Computed values

With PET-OMat-S (machine-learned potential), we obtain for La3MgN (Pmmm) (-3% biaxial strain in (010), no Poisson relaxation) a ΔE vs. the undeformed cell of 14.37 meV per atom and an average in-plane stress (tensile positive) of -2.812 GPa.
Calculations on CdAu6Sb (Pmm2) with DFT (PBEsol) yield a near-Fermi-level density of states (DOS, window half-width ≈ 0.2 eV) of 0.258 states/eV per atom.
With DFT (r2SCAN), we obtain for Sn2Cu2YBa (P-3m1) a ΔEf of -0.60 eV/atom.
With SCAN, we obtain for NbW4CrN6 (P-6m2) (spins ferromagnetic) a net spin moment of 0.00 Bohr magnetons per atom.
With optB88-vdW, we obtain for RhRu (P-3m1) (under uniaxial strain of +3% in the [11-20] direction) a near-Fermi-level density of states (DOS, window half-width ≈ 0.2 eV) of 1.213 states/eV per atom.
Calculations on LuBiSi2O7 (C2) with DFT (r2SCAN) yield a photon energy at which the absorption coefficient reaches 10 μm⁻¹ of 4.970 eV, a reflectance at 589 nm of 10.35 %, a refractive index at 589 nm of 1.948, a 589 nm extinction coefficient of 0.000, a refractive index at 193 nm of 2.386 and a 193 nm extinction coefficient of 0.772.
Calculations on SnMn3 (Pm-3n) with SevenNet-0 (machine-learned potential) (remark: not the ground state) yield a volume of 14.1 A^3/atom. As measured, SnMn3 (P63/mmc) has a volume of 15.77 Å³/atom (diffraction).
Calculations on Ag6AsPS8 (Pm) (lattice parameters set to Ag6AsPSe8 values) with hybrid DFT (HSE06) yield a calculated bandgap of 1.64 eV.